DFT results

HgIn$_4$MgS$_8$ (F-43m), biaxially strained by +1.5% in the (110) plane by GLLB-SC => m$_e$* 0.13 m₀
CdTe$_2$Zn (R3m) by PET-MAD-S 1.6 (machine-learned potential) => compression modulus 42 GPa
GeSSe$_2$Sn$_2$ (P3m1) by DFT (PBEsol) => lowest Γ-point phonon frequency excluding acoustic modes (imaginary reported as negative) 42.83 cm⁻¹
MgCdZn2O4 (P3m1) by PW91 => computed lowest direct bandgap 0.493 eV
FeMn (P4/mmm) by DFT (PBE) (remark: doubtful: the run may have ended in a false, metastable or unconverged electronic or spin state) => volume per atom 10.5 Å³/atom
rock-salt INa by DFT (PBEsol) => lattice parameter a 6.397 Å, density 3.803 g/cm^3, average nearest-neighbor distance 3.199 Å, shortest I nearest-neighbour distance 3.199 Å, maximum first-shell I–neighbour separation r$_{max}$ 3.199 Å [expt.: a = 6.473 Å, density 3.667 g/cm³]
Mo$_3$SnTe$_8$ (Pmm2), +2.25% shear, axes [100] and [001] by DFT-LDA => computed band gap 0.00 eV
HfNPPb, atomically thin sheet, -1.5% in-plane biaxial strain by DFT (PBEsol) => electronic density of states near the Fermi level (within about 0.2 eV) 0.474 states/eV per atom
FeNiO$_2$ (R-3m) by DFT (PBE) => lattice parameter a 2.982 Å, c-axis length 14.78 Å, density 6.411 g/cm^3, average nearest-neighbor distance 2.116 Å
MoP (P-6m2) by DFT (PBEsol) => volume per atom 14.2 Å³/atom [expt.: volume 14.35 Å³/atom (diffraction)]
CdMg$_3$ (Pm-3m), cell parameters taken from Mg$_3$Tm by CHGNet 0.3.0 (machine-learned potential) => longitudinal sound velocity v$_l$ (polycrystalline) 3.161 km s⁻¹, transverse sound velocity v$_t$ of the polycrystalline aggregate 1.432 km s⁻¹, Debye temperature derived from elastic moduli 164.7 K [expt.: unstrained CdMg3 (P63/mmc): Debye temperature 290 K (calorimetric, low-temperature limit)]
AgAl$_3$Ni$_2$ (P2/m) by DFT-LDA => electronic density of states near the Fermi level (within about 0.2 eV) 0.305 states/eV per atom
AgInMg$_2$Se$_4$ (Cm) by DFT (PBE) => volume per atom 27.9 Å³/atom
B$_6$Fe$_2$IrNi$_3$ (Amm2) by r2SCAN meta-GGA => net magnetic moment μ 0.30 μB per atom
NaGaTe2 (I4/mcm, No. 140) by DFT (PBEsol) => density 5.230 g/cm^3, average nearest-neighbor distance 2.832 Å, lattice parameter a 8.093 Å, c-axis length 6.747 Å, mean bond length between the Ga site and its 4 nearest neighbours 2.652 Å [expt.: a = 8.22 Å]
BrNV, atomically thin sheet, cell parameters taken from NbNBr by DFT (PBE) => net magnetic moment μ 0.33 μB per atom
tetragonal O$_3$RuSr (I4/mcm), biaxially strained by -1.5% in the (001) plane by DFT (PBEsol) => net magnetic moment μ 0.31 μB per atom [expt.: unstrained O3RuSr (orthorhombic perovskite, Pnma): saturation moment per atom 0.32 μB (single crystal, magnetization)]
Fe$_6$PdPt (P4/mmm) by DFT (PBE) (remark: doubtful: it includes the strain energy of another functional's geometry) => enthalpy of formation 0.02 eV/atom
ReRu2Si (Fm-3m) by r2SCAN meta-GGA => net magnetic moment μ 0.71 μB per atom
HLiO (P4/nmm), -1.5% axial strain in the [100] direction by PBE+D3 => volume per atom 8.4 Å³/atom [expt.: unstrained HLiO (P4/nmm): volume 9.08 Å³/atom (diffraction)]
AlAsINa (Fmmm), (010) in-plane biaxial strain of +1%, no out-of-plane cell relaxation by DFT (PBE) => average nearest-neighbor distance 2.781 Å, shortest Na nearest-neighbour distance 3.404 Å, maximum first-shell Na–neighbour separation r$_{max}$ 3.552 Å
AlC$_3$Ta$_4$ MAX phase, (0001) in-plane biaxial strain of +2.4%, no out-of-plane cell relaxation by r2SCAN meta-GGA (remark: doubtful) => E$_{strain}$ 26.96 meV per atom
BiRuY (F-43m) by HSEsol => computed band gap 0.00 eV
YGa3 (Pm-3m), on the lattice of ScGa3 by DFT (PBEsol) => lowest Γ-point phonon frequency excluding acoustic modes (imaginary reported as negative) 121.8 cm⁻¹